First-principles data

## cubic disodium sulfate (Fd-3m, No. 227)
HSE results
calculated minimum direct band gap: 6.68 eV

## BaSrB2O5 (P-1)
HSE results
calculated minimum direct band gap: 5.93 eV

## triclinic ATH (P1, No. 1)
r²SCAN+rVV10 results
calculated minimum direct band gap: 6.17 eV

## tetragonal cesium thallium fluoride (CsTl4F5) (I4, No. 79)
HSEsol results
calculated minimum direct band gap: 4.01 eV
calculated Eg (with SOC): 3.69 eV
density ρ: 7.61 g/cm^3
decomposition energy (negative if stable): 54 meV atom⁻¹

## NdNbO4 (Cmc21)
r²SCAN+rVV10 results
remark: 4f levels left out
calculated minimum direct band gap: 3.68 eV

## monoclinic CsClO4·H2O (P21, No. 4)
HSE results
calculated minimum direct band gap: 7.59 eV

## KMnBr2Cl2 (R-3)
GGA-PBE results
calculated minimum direct band gap: 1.14 eV

## HgCl (Cmcm)
HSE results
calculated minimum direct band gap: 4.01 eV

## KAgSe (P4/nmm)
HSEsol results
calculated minimum direct band gap: 1.30 eV
density ρ: 4.96 g/cm^3
observed: density = 4.84 g/cm³ (PbFCl type, X-ray density, X-ray diffraction)

## orthorhombic lithium mercury oxide (Li2Hg4O3) (Fmm2, No. 42)
HSE results
calculated minimum direct band gap: 2.88 eV

## monoclinic BaZnC2O6 (P21/m, No. 11)
r²SCANh results
calculated minimum direct band gap: 5.63 eV
density ρ: 4.47 g/cm^3
decomposition energy (negative if stable): 42 meV atom⁻¹

## orthorhombic CrMnS2Cl (Pnma, No. 62)
r²SCAN results
calculated minimum direct band gap: 1.45 eV

## orthorhombic francium copper chloride (FrCuCl3) (C2221, No. 20)
r²SCAN+rVV10 results
calculated minimum direct band gap: 0.46 eV

## CsTaSe5 (C2221), no spin
r²SCAN+rVV10 results
calculated minimum direct band gap: 0.56 eV

## orthorhombic lanthanum yttriate
HSE results
calculated minimum direct band gap: 6.33 eV

## BaLu2MgO5 (Pnma)
HSE results
calculated minimum direct band gap: 5.08 eV
density ρ: 8.22 g/cm^3
decomposition energy (negative if stable): 35 meV atom⁻¹

## rhombohedral dithallium trioxide (R-3m, No. 166)
HSE results
calculated minimum direct band gap: 0.76 eV
observed: Tl2O3 (Ia-3): band gap = 1.4 eV

## cubic Ar2AgVF6 (Fm-3m, No. 225)
HSE results
calculated minimum direct band gap: 2.99 eV

## orthorhombic Zr2Br3Cl3 (Pmmn, No. 59)
HSE results
calculated minimum direct band gap: 1.10 eV

## tetragonal magnesium manganese telluride (MgMn3Te4) (I-42m, No. 121)
r²SCAN+rVV10 results
calculated minimum direct band gap: 1.56 eV

## orthorhombic potassium sodium vanadium oxide (KNa2VO4) (Ama2, No. 40)
HSE results
calculated minimum direct band gap: 5.50 eV

## monoclinic MgAlH8B (P2, No. 3)
HSE results
calculated minimum direct band gap: 4.91 eV

## tetragonal potassium chloropalladite (P4/mmm, No. 123)
HSE results
calculated minimum direct band gap: 3.16 eV
observed: optical gap = 1.83 eV (single crystal, 8 K, optical absorption)

## Rb2GeBr6 (Fm-3m)
HSE06+D3 results
calculated minimum direct band gap: 1.67 eV
density ρ: 4.38 g/cm^3
decomposition energy (negative if stable): -2 meV atom⁻¹